[r2SCAN-L] BeO [P42/mnm], -1% uniaxial strain along [100]: volume = 7 Å³ per atom [experimental value: unstrained BeO (P42/mnm): volume 6.97 Å³/atom (diffraction)]
[r2SCAN+D3(BJ)] MgSn2O3 [C2/m], -1% biaxial strain in the (001) plane: volume = 16 Å³ per atom
[DFT (PBEsol)] MoN [P6_3/mmc], -0.5% biaxial strain in the (11-20) plane: volume = 10 Å³ per atom [experimental value: unstrained MoN (P63mc): volume 10.01 Å³/atom (diffraction)]
[DFT (PBEsol)] GdOCl [P4/nmm], -3% uniaxial strain along [001]: volume = 17 Å³ per atom
[PET-OMat-S (machine-learned potential)] SrWF6 [Fm-3m]: volume = 22 Å³ per atom
[r2SCAN+D3(BJ)-ATM] C15H10O2 [P-1], at 0.5 GPa (remark: doubtful: the cell isn't fully relaxed): volume = 9 Å³ per atom [experimental value: C15H10O2 (P-1) at ambient pressure: volume 9.78 Å³/atom (296 K, diffraction)]
[r2SCAN meta-GGA] Nb2Rh3 [Immm]: volume = 15 Å³ per atom
[DFT (PBEsol)] Au2In2Sb [P-3m1], +2% biaxial strain in the (0001) plane: volume = 24 Å³ per atom
[PET-OMat-S (machine-learned potential)] Fe3AlSiGe [P4/mmm]: volume = 11 Å³ per atom
[HSE06+D3] TlGaSSe [P3m1], +2.25% uniaxial strain along [1-100]: volume = 26 Å³ per atom
[MACE-MPA-0 (machine-learned potential)] LuSc2ZnN [P4/mmm]: volume = 18 Å³ per atom
[rVV10] C6H6F8O6 [C2/c]: volume = 10 Å³ per atom [experimental value: volume 11.06 Å³/atom (293 K, diffraction)]
[r2SCAN+D3(BJ)] C14H4Te12 [P-1]: volume = 21 Å³ per atom
[HISS] Zr2NiSi3 [P6_3/mmc]: volume = 14 Å³ per atom
[r2SCAN meta-GGA] Ti4CoHg [P4/mmm]: volume = 16 Å³ per atom
[MACE-MPA-0 (machine-learned potential)] BaGe5 [P6/mmm]: volume = 23 Å³ per atom [experimental value: BaGe5 (Imma): volume 23.24 Å³/atom (293 K, diffraction)]